Simulation summary

PBEsol run on AlGaS2Te in Cc finished: static k value = 9
PBEsol run on RbBaSrO6I in R3 finished: static k value = 10
PBEsol run on ordered Cs1.5Na0.5Mo0.5W0.5O4 in P3m1, (0001) plane strained biaxially by -1% finished: static k value = 9
PBEsol run on Au2AsPO8 in C2 finished: static k value = 6
PBEsol run on Cu3VS3Se in R3m, +1.5% uniaxial strain along [11-20], other dimensions held finished: static k value = 8
r²SCAN run on barium metaphosphate in P-31m finished: static k value = 10
r²SCAN run on gallium(III) telluride in I41md, (001) plane strained biaxially by +0.75% finished: static k value = 9
PBEsol run on orthorhombic MgSiN2 in Pna21, +1.6% biaxial strain in the (001) plane, other dimensions held finished: static k value = 9; vs lab value: unstrained MgSiN2 (Pna21): static permittivity 10 (powder)
PBEsol run on ordered In2Si0.5Ge1.5O7 in R-3m finished: static k value = 23
PBEsol run on Ag2VPO6 in C2/m, at 4 GPa finished: static k value = 17
PBEsol run on ordered SrBr0.75Cl1.25 in Pm finished: static k value = 6
r2SCAN+D3(BJ) run on Cs2CaCl4 in I4/mmm finished: static k value = 7
r²SCAN run on orthorhombic lanthanum tantalate, -1% [010] uniaxial strain finished: static k value = 46; vs lab value: unstrained LaTaO4 (monoclinic P21/c): static permittivity 21.2 (ceramic, 300 K, infrared reflectivity fit)
PBEsol run on CsNaOsO4 in I-4, -1.5% equibiaxial strain in (100), other strain components zero finished: static k value = 5
PBEsol run on Ba2MgB2S6 in C2/m finished: static k value = 13
PBEsol run on ScGaAu2O6 in P2/m (remark: doubtful) finished: static k value = 29